Benchmark for C5H6N10O (P-1)

Volume: calculated: r2SCAN+rVV10 9.11 Å³/atom | measured: 9.53 Å³/atom (170 K, diffraction)